DFT results

rhombohedral Ta₂CSe₂ (R3̄m) by optB86b-vdW -> calculated density 10.21 g/cm3, decomposition energy ΔEd (compound minus competing phases) 46 meV per atom, total DOS at the Fermi energy 0.14 per eV per atom
MoS2 (P63/mmc) by r2SCAN+D4 -> atomic volume 19.8 Å³/atom [expt.: volume 17.73 Å³/atom (diffraction)]